Computed values

| Crystal | Symmetry | Case | Method | Theoretical Eg [eV] | experimental value |
|---|---|---|---|---|---|
| BaHgO₂ | P3₁21, trigonal | - | HSE06 hybrid DFT | 3.83 | - |
| LiFeHf₂O₆ | Pmm2, orthorhombic | at 8 gigapascals | DFT-LDA | 0.00 | - |
| Ge₂SSe | Pmn2₁, orthorhombic | - | WC | 0.96 | Ge2SSe (alloy, Pnma): band gap = 1.38 eV (polarised absorption and photoreflectance) |
| W₃Mo₃Co₇ | R3m, rhombohedral | - | DFT-LDA | 0.00 | - |
| Li₆SiWO₈ | P4̄2m, tetragonal | - | r2SCAN meta-GGA | 0.33 | - |
| Sn3GeO8 | Pmm2 | - | DFT (PBEsol) | 0.80 | - |
| CdI2-type magnesium dibromide | P3̄m1, trigonal | (0001) plane strained biaxially by -0.5% | GW (G0W0 from PBE) | 6.47 | unstrained MgBr2 (P-3m1): band gap = 8.2 eV |
| RuMoCN | P6̄m2, hexagonal | at 2 gigapascals | DFT (PBEsol) | 0.00 | - |
| Ca2ZnN2 | I4/mmm | +2.4% biaxial strain in the (001) plane | HSE06@PBE | 1.90 | Ca2ZnN2 (I4/mmm): optical gap = 1.6 eV (roughly, an indirect gap, at 300 K, by diffuse reflectance, on a polycrystal) |
| indium digermanate (In₂Ge₂O₇) | Fd3̄m, cubic | at 1.5 gigapascals | revPBE+D3(BJ) | 1.19 | In2Ge2O7 (C2/m) at ambient pressure: band gap = 4.43 eV |
| SnSi3 | P-4m2 | +0.75% uniaxial strain along [110] | GW (G0W0 from PBE) | 0.59 | - |
| Bi₂Sb₂SeS₃Te₂ | - | two-dimensional structure | HSE06 hybrid DFT | 1.42 | - |